Calculated properties

Calculations on CdTaVO$_6$ in P-1 (P-1 site ordering, fraction of unlike pairs = 67%) with PET-MAD-S 1.6+D3(BJ) (machine-learned potential) yield a transverse speed of sound in a polycrystal of 2.790 km/s and an elastic Debye temperature of 401.2 K.
Calculations on WSiC$_2$ in I-42d (under biaxial strain of -1% in the (001) plane) with MACE-MPA-0 (machine-learned potential) yield an energy relative to the unstrained cell of 1.629 meV/atom and a mean in-plane stress, positive in tension of -2.220 GPa.
Calculations on IrCu in P-1 with PET-OMAD-S (machine-learned potential) yield a volume of 13.5 Å³ per atom.
With MACE-MPA-0 (machine-learned potential), we obtain for SnGeBi2Sb2Se8 in P2 a formation energy of -0.25 eV per atom.
Calculations on TaMoCN in R3m with AM05 (remark: doubtful: it includes the strain energy of another functional's geometry) yield a formation energy of -0.51 eV per atom.
Calculations on MgCl$_2$ in P4$_2$/mnm with SCAN yield an electron effective mass of 0.39 electron masses.
With DFT (r2SCAN), we obtain for cubic perovskite RbPbI$_3$ a volume of 50.9 Å³ per atom.
Calculations on CrMn$_3$Ge$_4$ in R3 with DFT-PBE yield a density of states within about 0.2 eV of the Fermi level of 0.718 states/eV per atom, a spin polarisation near the Fermi level of 22.02 % and a largest spin moment on one atom of 2.088 μB.
Calculations on TiTaAlC in P-6m2 (under 8 GPa pressure) with DFT-PBEsol yield a lattice constant a of 3.005 Å, a lattice constant c of 13.54 Å, a density of 8.400 g/cm³, a mean distance to the nearest neighbour of 2.270 Å and a mean distance from the Ta site to its 3 nearest neighbours of 2.152 Å.
With hybrid DFT (HSE06), we obtain for SiPBr in Ima2 a calculated smallest direct gap of 1.944 eV.
Calculations on ZrVSi$_2$ in Cmmm with DFT-PBE yield a volume of 15.5 Å³ per atom.
With SevenNet-l3i5 (machine-learned potential), we obtain for TaMoIn$_6$ in P4/mmm (under biaxial strain of +1% in the (100) plane) an energy relative to the unstrained cell of 0.433 meV/atom and a mean in-plane stress, positive in tension of 0.300 GPa.
With DFT-PBEsol, we obtain for PdSe in P4$_2$/m a density of states within about 0.4 eV of the Fermi level of 0.221 states/eV per atom.
Calculations on cesium hexachloroplatinate (Cs2PtCl6) in No. 225 (+0.75% axial strain in the [001] direction) with HSEsol yield a calculated band gap of 3.42 eV. Experimentally, unstrained Cs2PtCl6 (Fm-3m) has an optical gap of 2.16 eV (powder).
With HSE06@PBE, we obtain for SnMoS$_4$ in P-6m2 a calculated smallest direct gap of 1.572 eV.
With DFT-PBE, we obtain for Co$_3$Ni$_2$Si$_{10}$ in Immm (under biaxial strain of -3% in the (100) plane) a calculated band gap of 0.00 eV.
With WC, we obtain for WZ AlAs a calculated band gap of 1.65 eV. As measured, AlAs (F-43m) has a band gap of 2.16 eV (approximate).
Calculations on BaSnS$_2$ in P2$_1$/c (under biaxial strain of +3% in the (010) plane) with HSE06@PBE yield a calculated band gap of 2.38 eV. When unstrained BaSnS2 (monoclinic, P21/c) is measured, the band gap is 2.4 eV.
Calculations on ordered Hg$_{0.2}$Zn$_{0.8}$S in R3m (+1.2% [0001]/[11-20] shear strain) with DFT-PBEsol yield a hole mass (harmonic mean over directions) of 0.437 m_e, an energy relative to the unstrained cell of 0.227 meV/atom and a shear stress of 0.307 GPa.
With DFT (r2SCAN), we obtain for a sheet of Sb$_2$OS$_2$ (ε$_{yy}$ = +4.8%, other strain components zero, y in-plane and ⊥ shortest lattice vector) a calculated smallest direct gap of 2.410 eV.
Calculations on ZrSi$_3$O$_8$ in P2/m with MACE-MPA-0 (machine-learned potential) yield a lowest optical phonon at the zone centre (negative if imaginary) of 169.0 cm⁻¹.
Calculations on Ga2B2N3As in P-6m2 (on the lattice of Al2B2N3As) with rev-vdW-DF2 yield a mean distance to the nearest neighbour of 1.791 Å and a mean distance from the Ga site to its 3 nearest neighbours of 1.791 Å.
Calculations on EuCuO2 in R-3m with SevenNet-l3i5 (machine-learned potential) yield a formation energy of -1.94 eV per atom.
With RPBE, we obtain for MgSiNSb in P3m1 (+1% uniaxial deformation along [0001]) a lowest optical phonon at the zone centre (negative if imaginary) of 116.5 cm⁻¹.
Calculations on Cd$_2$ZnTe$_3$ in Imm2 (under biaxial strain of -2% in the (010) plane) with PW91 yield an electron effective mass of 0.07 electron masses.
With DFT-PBEsol, we obtain for PtNiGeSi in Pm a lattice constant a of 5.481 Å, a lattice constant b of 3.473 Å, a lattice constant c of 5.875 Å, a density of 10.53 g/cm³, a mean distance to the nearest neighbour of 2.355 Å and a β of the conventional cell of 90.42 °.
Calculations on AlNbO$_4$ in P-4m2 with DFT-PBEsol yield a formation energy of -2.73 eV per atom.
With SCAN, we obtain for monteponite (CdO) (under 8 GPa pressure) a volume of 12.4 Å³ per atom. In the lab, CdO (Fm-3m) at ambient pressure shows a volume of 12.95 Å³/atom (diffraction).
With DFT-PBE, we obtain for Pb$_2$ZrSnO$_6$ in Pmm2 (under biaxial strain of -0.5% in the (001) plane) a hole mass (harmonic mean over directions) of 0.656 m_e, an energy relative to the unstrained cell of 0.536 meV/atom and a mean in-plane stress, positive in tension of -1.073 GPa.
With DFT-PBEsol, we obtain for Pb$_4$Zr$_2$Sb$_2$O$_{13}$ in Imm2 (under 3 GPa pressure) (remark: doubtful) a hole mass (harmonic mean over directions) of 0.859 m_e.
Calculations on rhombohedral perovskite CsGeCl$_3$ with DFT-PBE yield an electron effective mass of 0.40 electron masses.
Calculations on ScAlBN$_3$ in Cmcm (lattice parameters set to GaAlBN$_3$ values) with DFT (LDA) yield a calculated smallest direct gap of 1.897 eV.